Computed values

When cubic BaFeO3 (at 3 GPa) is calculated with WC, the mean density of states in a window of roughly ±0.2 eV centred on E_F is 0.218 states/eV per atom, the spin polarization P close to the Fermi level is -18.98 % and the maximum spin magnetic moment on a single atom is 2.881 μB.
When A15 V3Au (space group #223) (+1.6% biaxial strain in the (110) plane, other dimensions held) is calculated with PET-MAD-S 1.6 (machine-learned potential) (remark: without LO-TO splitting), the highest phonon wavenumber at q = 0 (without LO–TO splitting) is 227 cm^-1.
When Pb2Sb2O4BrCl (space group #38) (+1.6% uniaxial strain along [001]) is calculated with DFT-PBEsol, the calculated band gap is 1.89 eV.
We ran rVV10 on NbWO4 (space group P2/m) and found that its mean density of states in a window of roughly ±0.2 eV centred on E_F is 0.553 states/eV per atom.
We ran r2SCAN+D3(BJ) on Li3PSe4 (space group Pmn21) and found that its calculated minimum direct band gap is 2.353 eV.
When Heusler MnPd2In (at 10 GPa) is calculated with DFT-r2SCAN, the a-axis lattice constant is 6.245 Å, the volumetric mass density is 10.43 g/cm^3, the average nearest-neighbor distance is 2.704 Å, the smallest first-neighbour distance of palladium is 2.704 Å, the maximum first-shell bond length around palladium is 2.704 Å and the relative volume change is -6.053 %. Measurements on MnPd2In (L2_1, Fm-3m) at ambient pressure find a = 6.373 Å.
When MnFePtGa (space group #216) (on the lattice of MnFeNiGa) is calculated with DFT-PBEsol, the mean density of states in a window of roughly ±0.2 eV centred on E_F is 0.518 states/eV per atom, the average band velocity magnitude at E_F is 1.951 10⁵ m/s, the spin polarization P close to the Fermi level is 87.76 % and the maximum spin magnetic moment on a single atom is 2.780 μB.
When rutile tin dioxide (space group #136) (-3% biaxial strain in the (110) plane, other dimensions held) is calculated with DFT-r2SCAN, the average nearest-neighbor distance is 2.012 Å, the smallest first-neighbour distance of tin is 1.992 Å and the maximum first-shell bond length around tin is 2.046 Å.
We ran r2SCAN+D4 on Ba2CuAgO3 (space group Cm) (remark: doubtful) and found that its hole conductivity effective mass (directional harmonic mean) is 3.777 mₑ.
When HfZr2TiO8 (space group #111) (-0.5% biaxial strain in the (100) plane) is calculated with DFT-r2SCAN, the min. optical phonon freq. at Γ (imag. as negative) is 116.1 cm^-1, the direction-averaged optical dielectric constant is 5.243 and the static refractive index n(0) averaged over directions is 2.290.
When sphalerite zinc telluride (+1.5% shear strain between [001] and [110]) is calculated with DFT-PBEsol (remark: without LO-TO splitting), the highest phonon wavenumber at q = 0 (without LO–TO splitting) is 187 cm^-1. In experiments on unstrained ZnTe (zinc blende, F-43m), the highest zone-centre phonon is 177 cm⁻¹ (single crystal, 300 K, off-resonance Raman).
We ran DFT-HSE06 on alpha-strontium metasilicate (space group #15) (+1.6% biaxial strain in the (100) plane, other dimensions held) (remark: without LO-TO splitting) and found that its highest phonon wavenumber at q = 0 (without LO–TO splitting) is 1137 cm^-1.